DFT results

* tetragonal Cs2MoOBr5 [No. 107]: PBEsol+DMFT highest long-lived on-site d-electron moment in the paramagnetic (PM) phase 0.945 μ_B, largest instantaneous d-shell moment m_inst 1.766 μ_B
* Li2Zn3Al [R-3m]: vdW-DF-cx mean density of states in a window of roughly ±0.2 eV centred on EF 0.281 states/eV per atom
* orthorhombic LaIrPt [No. 74]: DFT-PBEsol lowest zone-centre optic mode frequency (negative when imaginary) 58.81 cm^-1, dimensionless electron–phonon coupling λel-ph 0.470, electron mean free path λ (300 K) 3.812 nm
* tetragonal NbTiN [No. 129]: r²SCAN+SOC ΔEf -0.95 eV per atom
* wurtzite AlSb [P63mc]: DFT-r2SCAN lowest zone-centre optic mode frequency (negative when imaginary) 51.14 cm^-1, directionally averaged lattice thermal conductivity κL at 300 K 51.97 W m-1 K-1, lattice thermal conductivity perpendicular to the c axis at 300 K 52.28 W m-1 K-1, lattice thermal conductivity in the c direction at 300 K 51.33 W m-1 K-1, isotropic average of the lattice thermal conductivity tensor at 300 K in the absence of isotopic disorder 54.38 W m-1 K-1 [expt.: AlSb (F-43m): thermal conductivity = 0.57 W/(cm K) (300 K, lattice part); AlSb (sphalerite, F-43m): thermal conductivity = 60 W/(m K) (300 K); AlSb (zincblende, F-43m): thermal conductivity = 0.56 W/(cm K) (polycrystal, 300 K, large grain)]
* L12 FePd3 [No. 221]: rev-vdW-DF2 mean atomic volume 14.3 Å^3/atom
* ZnGeTeO6 [P312]: r²SCAN+D3(BJ) calculated bandgap energy 2.67 eV
* Mg2STe [R3m], +3% biaxial strain in the (0001) plane: DFT-r2SCAN (0001) out-of-plane strain -2.083 %
* orthorhombic Hf2ZrGa3 [No. 65], +0.75% isotropic strain within the (001) plane: DFT-r2SCAN (remark: without LO-TO splitting) highest-frequency Γ mode without LO–TO splitting 219 cm^-1
* cubic ZrIrCuAl [No. 216]: HSE12s mean atomic volume 15.5 Å^3/atom
* rhombohedral TiNb4 [No. 166]: WC mean density of states in a window of roughly ±0.2 eV centred on EF 1.538 states/eV per atom
* rhombohedral SrAg2Se2 [No. 166]: DFT-r2SCAN calculated Eg^dir 0.351 eV
* LiMgHgAs [F-43m]: WC lowest zone-centre optic mode frequency (negative when imaginary) 78.29 cm^-1
* orthorhombic GePb5C2 [No. 25]: PET-MAD-S 1.6 (machine-learned potential) (remark: without LO-TO splitting) highest-frequency Γ mode without LO–TO splitting 511 cm^-1
* tetragonal Sr2CaRuO6 [No. 87]: DFT-HSE06 maximum zone-centre phonon frequency ω_max of the modelled cell 780.0 cm^-1, largest atomic spin magnetic moment 1.189 μ_B
* hexagonal SnSSe [No. 186]: HSE06+D3(BJ) calculated Eg^dir 1.744 eV
* monoclinic SnHfSi2O7 [No. 5]: LC-ωPBE calculated bandgap energy 9.03 eV
* tetragonal RbLiS [No. 129]: SevenNet-0+D3(BJ) (machine-learned potential) mean atomic volume 22.7 Å^3/atom [expt.: volume = 23.67 Å³/atom (diffraction)]
* cubic PtGaGe [No. 216]: DFT-PBEsol mean atomic volume 17.6 Å^3/atom
* rhombohedral In4AlAs3Sb2 [No. 160], +1.5% isotropic strain within the (0001) plane: MACE-MPA-0 (machine-learned potential) E_strain 3.930 meV atom⁻¹, average of the two in-plane principal stresses (tension taken as positive) 1.345 GPa
* WMoIrRu [Pmmm]: PET-OMat-S (machine-learned potential) mean atomic volume 15.0 Å^3/atom
* AlB2-type ZrB2 [No. 191]: AM05+SOC mean density of states in a window of roughly ±0.4 eV centred on EF 0.105 states/eV per atom
* monoclinic Ba2Ag5LaSe5S [No. 8]: DFT-PBEsol shear modulus (VRH average) 21.01 GPa, VRH-averaged elastic modulus E 55.71 GPa, VRH Poisson's ratio 0.326, speed of sound (longitudinal, polycrystalline) 3.509 km s⁻¹, aggregate shear-wave velocity VS 1.785 km s⁻¹
* Zr4B2SbS [P-6m2]: DFT-r2SCAN density 6.301 g/cm³, mean distance to the closest neighbouring atom 2.525 Å, lattice parameter along the a axis 3.527 Å, unit-cell edge length c 13.22 Å, mean distance between the boron site and the 6 closest atoms 2.412 Å
* tetragonal HfTiNbSn [No. 99]: DFT-PBEsol ΔEf -0.30 eV per atom
* trigonal La3YS6 [No. 156]: DFT-r2SCAN lowest zone-centre optic mode frequency (negative when imaginary) 53.60 cm^-1, ε∞ (isotropic average) 6.256, isotropically averaged refractive index n(λ → ∞) 2.501, optical anisotropy Δn (ne − no) -0.040
* D019 Fe3Sn [No. 194], strained +3.6% in shear between [11-20] and [0001]: DFT-r2SCAN total magnetic moment per atom 2.00 Bohr magnetons per atom [expt.: Fe3Sn (P63/mmc): net moment = 1.7 μB/atom (at 2 K, by SQUID magnetometry, on a single crystal)]
* chalcopyrite BeSiN2 [No. 122], -1.5% isotropic strain within the (100) plane: DFT-PBEsol E_strain 5.223 meV atom⁻¹, average of the two in-plane principal stresses (tension taken as positive) -6.566 GPa
* zinc-blende CdSe [F-43m], +1.5% uniaxial strain along [110]: optB86b-vdW mean atomic volume 29.2 Å^3/atom [expt.: unstrained CdSe (P63mc): volume = 28.05 Å³/atom (diffraction)]
* trigonal PbHgSeTe [No. 156]: DFT-HSE06 calculated Eg^dir 0.241 eV
* tetragonal SrMn2As2 [No. 139], under 0.5 GPa pressure: DFT-r2SCAN calculated bandgap energy 0.50 eV
* monoclinic W3S5Te [No. 8]: r²SCAN+D3(BJ) ΔEf -0.83 eV per atom